Computed values

ScWRe2B2 in P-62m, no spin
functional: r2SCAN
shear modulus G: 159 GPa
Young's modulus of elasticity: 402 GPa

MnScZrF9 in P3m1
functional: r2SCAN
remark: the magnetic order is undecided
magnetic moment: 0.42 μB/atom

honeycomb-ordered Na3Ni2SbO6
functional: PBE
ρ: 4.98 g/cc
energy above the convex hull of competing phases: 36 meV/atom
cohesive energy (E_coh): 4.17 eV atom⁻¹

Lu3Fe5O12 in Ia-3d, no. 230
functional: r2SCAN+U
atomic volume: 11.6 Å³ per atom

Li3Mg3Cu in R3m, no. 160
functional: PBEsol, harmonic
lowest zone-centre optic phonon wavenumber calculated with PBEsol (negative when imaginary): 88 cm⁻¹
GGA-PBEsol frequency of the top Gamma-point phonon excluding the LO shift: 352 cm⁻¹
lowest cell-doubling zone-boundary phonon frequency from PBEsol (imaginary frequencies given as negative): 48 cm⁻¹
largest imaginary phonon frequency from PBEsol (shown as negative, 0 if none): 0 cm⁻¹
maximum phonon frequency (PBEsol): 365 cm⁻¹
average phonon wavenumber in GGA-PBEsol: 211 cm⁻¹

ZnCr2O4 (zinc chromite) in Fd-3m, no. 227
functional: r2SCAN+U
magnetic moment: 0.00 μB/atom

SrZrTeSe2 in Pnma, no. 62
functional: r2SCAN+D3
atomic volume: 27.8 Å³ per atom

CsTlNiF6 in F-43m, no. 216
functional: r2SCAN+U
heat of formation: -2.31 eV atom⁻¹

beta-V2O5 in P21/m
functional: r2SCAN+rVV10
heat of formation: -2.49 eV atom⁻¹
measured: V2O5 (Pmmn): formation enthalpy = -1552.4 kJ/mol

clinopyroxene-type lithium metavanadate
functional: r2SCAN+U
magnetic moment: 0.00 μB/atom

K3Fe4S6 in Fmm2, no. 42
functional: r2SCAN
calculated bandgap energy: 0.19 eV

Mn12F23 in Pmm2, no. 25
functional: r2SCAN+U+rVV10
heat of formation: -2.85 eV atom⁻¹

FeNi4Al3 in Im-3m, no. 229
functional: PBE
highest magnetic moment on any atom: 2.60 Bohr magnetons
magnetization: 0.00 T
magnitude of the spin polarisation of the Fermi-level density of states: 0.0 %
energy of the lowest non-ferromagnetic order relative to the ferromagnetic state: -98 meV per magnetic atom

CsLuHf2O6 in P-3m1
functional: HSEsol
heat of formation: -3.29 eV atom⁻¹

GdAg2 in Imma
functional: r2SCAN+rVV10
atomic volume: 21.8 Å³ per atom
measured: GdAg2 (I4/mmm): volume = 21.84 Å³/atom (diffraction)

PtAuZn2 in P4/mmm, no. 123
functional: PBE
shear modulus G: 31.4 GPa
Young's modulus of elasticity: 88 GPa